{"compound": "scandium indium gallium oxide ScInGa2O6", "space_group": "R3", "system": "2 + 2 superlattice", "method": "SevenNet-l3i5 (machine-learned potential)", "V/N [Å³/atom]": 11.3}
{"compound": "WMoSe4", "space_group": "P-6m2", "method": "rev-vdW-DF2", "V/N [Å³/atom]": 20.7}
{"compound": "KNbO3", "space_group": "Amm2", "method": "PET-MAD-S 1.6 (machine-learned potential)", "V/N [Å³/atom]": 13.1, "measured": "volume 12.94 Å³/atom (diffraction)"}
{"compound": "Li4TiS4", "space_group": "I-42m", "method": "PET-OMAD-S (machine-learned potential)", "V/N [Å³/atom]": 19.9}
{"compound": "half-Heusler HfPdSn", "method": "GGA-PBEsol", "V/N [Å³/atom]": 20.6, "measured": "volume 20.83 Å³/atom (diffraction)"}
{"compound": "Ga6P5As", "space_group": "Cm", "method": "GFN1-xTB (tight binding)", "V/N [Å³/atom]": 22.7}
{"compound": "rutile VO2", "space_group": "P4_2/mnm", "method": "GGA-PBEsol", "V/N [Å³/atom]": 9.6, "measured": "volume 9.77 Å³/atom (diffraction)"}
{"compound": "CdHgZn2Se2Te2", "space_group": "Pc", "system": "2 + 2 superlattice", "method": "Stillinger-Weber (force field)", "V/N [Å³/atom]": 28.1}
{"compound": "Hf2GeSiS2", "space_group": "P-4m2", "method": "GGA-PBEsol", "V/N [Å³/atom]": 16.5}
{"compound": "SbSI", "space_group": "Pnma", "method": "PBE+D3(BJ)", "V/N [Å³/atom]": 28.8, "measured": "volume 29.73 Å³/atom (diffraction)"}
{"compound": "CaCdAsH", "space_group": "P4/mmm", "system": "2 + 2 superlattice", "method": "MACE-MPA-0 (machine-learned potential)", "V/N [Å³/atom]": 20.1}
{"compound": "LiSc intermetallic", "space_group": "P4/nmm", "system": "2 + 2 superlattice", "method": "DFT-LDA", "V/N [Å³/atom]": 20.6}
{"compound": "MoWGe2Si2", "space_group": "Amm2", "system": "1 + 1 superlattice", "method": "DFT-LDA", "V/N [Å³/atom]": 13.9}
{"compound": "Sn2Pb2S2SeTe", "space_group": "Pm", "system": "2 + 2 superlattice", "method": "PET-OMAD-S (machine-learned potential)", "V/N [Å³/atom]": 28.0}
{"compound": "ordered Ta0.5Nb0.5C", "space_group": "P-3m1", "method": "SevenNet-0 (machine-learned potential)", "V/N [Å³/atom]": 11.3}
{"compound": "NiFe", "space_group": "P-6m2", "method": "MEAM (force field)", "V/N [Å³/atom]": 11.5, "measured": "NiFe (P4/mmm): volume 11.49 Å³/atom (diffraction)"}
{"compound": "face-centered cubic Pb", "method": "GGA-PBE", "V/N [Å³/atom]": 32.2, "measured": "volume 30.32 Å³/atom (diffraction)"}
{"compound": "Cd2ZnSeSTe", "space_group": "Pmn2_1", "system": "2 + 2 superlattice", "method": "GGA-PBE", "V/N [Å³/atom]": 28.4}
{"compound": "NaAgIn2Se4", "space_group": "Pc", "system": "2 + 2 superlattice", "method": "r²SCAN", "V/N [Å³/atom]": 29.2}
{"compound": "PdPtGeSi", "space_group": "Pm", "system": "2 + 2 superlattice", "method": "PET-OMAD-S (machine-learned potential)", "V/N [Å³/atom]": 15.4}
{"compound": "silver aluminum gallium telluride Ag2AlGaTe4", "space_group": "P3m1", "system": "1 + 1 superlattice", "method": "GGA-PBEsol", "V/N [Å³/atom]": 30.3}
{"compound": "Ca3La3Pb2 intermetallic", "space_group": "R-3m", "system": "2 + 2 superlattice", "method": "PET-MAD-S 1.6 (machine-learned potential)", "V/N [Å³/atom]": 32.9}
{"compound": "ideal beta-cristobalite GeO2", "method": "r²SCAN", "V/N [Å³/atom]": 20.8, "measured": "GeO2 (P42/mnm): volume 9.20 Å³/atom (diffraction)"}
{"compound": "Pd", "method": "r²SCAN", "V/N [Å³/atom]": 15.0, "measured": "volume 14.75 Å³/atom (diffraction)"}
{"compound": "Ti2CuRuNi2Al2", "space_group": "P4mm", "system": "1 + 1 superlattice", "method": "PET-OMat-S (machine-learned potential)", "V/N [Å³/atom]": 13.5}
{"compound": "AlInGaSb3", "space_group": "Pmn21", "system": "2 + 2 superlattice", "method": "MACE-MPA-0 (machine-learned potential)", "V/N [Å³/atom]": 31.8}
{"compound": "CsLuScCAs", "space_group": "P4mm", "system": "2 + 2 superlattice", "method": "GGA-PBEsol", "V/N [Å³/atom]": 30.2}
{"compound": "Re6GaIr intermetallic", "space_group": "P4/mmm", "system": "1 + 1 superlattice", "method": "r²SCAN", "V/N [Å³/atom]": 14.6}
{"compound": "TiSnO4", "space_group": "I-4m2", "system": "1 + 1 superlattice", "method": "RPBE", "V/N [Å³/atom]": 13.3}
{"compound": "ordered BaTe0.5Se0.5", "space_group": "P4/nmm", "system": "2 + 2 superlattice", "method": "CHGNet 0.3.0 (machine-learned potential)", "V/N [Å³/atom]": 41.2}
{"compound": "ordered In0.5Al0.5As", "space_group": "R3m", "method": "SevenNet-l3i5 (machine-learned potential)", "V/N [Å³/atom]": 26.6}
{"compound": "TaSiC2", "space_group": "P6_3mc", "method": "PET-OMAD-S (machine-learned potential)", "V/N [Å³/atom]": 12.2}